[LDA] 1T-chromium ditelluride: net magnetic moment = 0.8 μB/atom; vs measured: saturation moment per atom 0.5667 μB
[GGA-PBEsol] tetragonal Sn4CdTe5 in No. 139, neutral Te monovacancy (next to 1 Cd and 5 Sn), supercell of 50 atoms: density of states within about 0.4 eV of the Fermi level = 0.218 states/eV per atom
[GGA-PBEsol] orthorhombic PtCo6Ir in No. 47, neutral antisite Co on the Ir sublattice, 32-atom cell, chemical potentials of the pure elements: formation energy = -0.2 eV
[PET-OMat-S (machine-learned potential)] rhombohedral Zn3HgCdTe5 in No. 160: shear modulus (Hill average) = 17.18 GPa, Young's modulus (Hill average) = 44.75 GPa, elastic constant C11 = 63.04 GPa, elastic constant C12 = 25.10 GPa, elastic constant C13 = 22.60 GPa, elastic constant C33 = 73.84 GPa
[GGA-PBEsol] tetragonal Pd2Ta3 in No. 139, neutral Ta monovacancy (next to 5 Pd and 9 Ta), palladium-rich, 25 atoms/cell: formation energy = 2.6 eV
[HSE06] tetragonal BaLi2GeO4(100) slab in No. 121, 5.4-Å-thick slab: surface energy = 0.7 J/m2
[GGA-PBEsol] In2AlNAs2 in I-4m2, (100) surface, 4.0 Å film: ionization energy = 4.8 eV
[MACE-MPA-0+D3(BJ) (machine-learned potential)] monoclinic AlGaIn3As3Sb2 in No. 8: shear modulus (Hill average) = 19.98 GPa, Young's modulus (Hill average) = 53.32 GPa, highest zone-centre vibration of the computed cell = 335.2 cm⁻¹, energy of mixing from Ga4AlAs3Sb2 and In4AlAs3Sb2 in the R3m structure = 6.714 meV/atom, Poisson's ratio (Hill average) = 0.334, Vickers hardness (empirical estimate) = 3.017 GPa
[r²SCAN+SOC] tetragonal SnRuSc2(110) slab in No. 123, 4.5-Å-thick slab: work function = 3.7 eV
[HSE06+SOC] monoclinic ScYNa2Se4 in No. 10: calculated widest gap near the Fermi level = 2.322 eV, calculated gap between filled and empty levels = 2.322 eV
[PET-OMat-S (machine-learned potential)] tetragonal Al2ScCu3SiSe8 in No. 81: shear modulus (Hill average) = 19.87 GPa, Young's modulus (Hill average) = 52.68 GPa, elastic constant C11 = 68.57 GPa, elastic constant C12 = 35.07 GPa, elastic constant C13 = 44.52 GPa, elastic constant C33 = 70.28 GPa
[r²SCAN] tetragonal Zn2Y2Ca(101) slab in No. 127, 11.8-Å-thick slab: mean distance to the nearest neighbour = 2.951 Å, distance between the film's outermost nuclei = 10.85 Å, shortest distance between two atoms = 2.777 Å
[SevenNet-l3i5 (machine-learned potential)] rhombohedral Ti4CaO8 in No. 166, neutral O monovacancy (site 1 of 2), 26-atom cell, chemical potentials of the pure elements: formation energy = 5.3 eV
[GGA-PBEsol] AlRh2Ta, film, in (110) orientation,, thickness ~10 Å, Sn replacing the outermost Al atoms: density of states within about 0.2 eV of the Fermi level = 0.585 states/eV per atom
[GGA-PBEsol] monoclinic CoAgF4 in No. 10, substitutional Ni impurity at the Co site, 1 of 4 replaced: substitution energy = 0.4 eV
[GGA-PBEsol] Zr3MoC2N2 in Cm: bulk modulus = 263 GPa